First-principles data

r2SCAN meta-GGA run on Mn2Fe2Al7 [C2/m] finished: E_form = -0.23 eV per atom
DFT-LDA run on YSc2In2N5 [I4/mmm] (remark: doubtful: it includes the strain energy of another functional's geometry) finished: E_form = -1.51 eV per atom
HSE06 hybrid DFT run on Ni4Au3In3 [P2/m] (remark: doubtful: it includes the strain energy of another functional's geometry) finished: E_form = -0.08 eV per atom
LAK run on ScYAl2O6 [P-3m1] finished: E_form = -3.57 eV per atom
MS1 run on Ni6AlS2 [I4mm] (remark: doubtful: it includes the strain energy of another functional's geometry) finished: E_form = -0.35 eV per atom
r2SCAN meta-GGA run on LaV2Si2C [P4/mmm] finished: E_form = -0.68 eV per atom
DFT-LDA run on C18H8O4 [P21/c] (remark: doubtful: it includes the strain energy of another functional's geometry) finished: E_form = -0.16 eV per atom
r2SCAN meta-GGA run on palladium(II) fluoride [Fm-3m] finished: E_form = -1.01 eV per atom [measured: PdF2 (P42/mnm): formation enthalpy = -495 kJ/mol (at 298 K, by solution calorimetry)]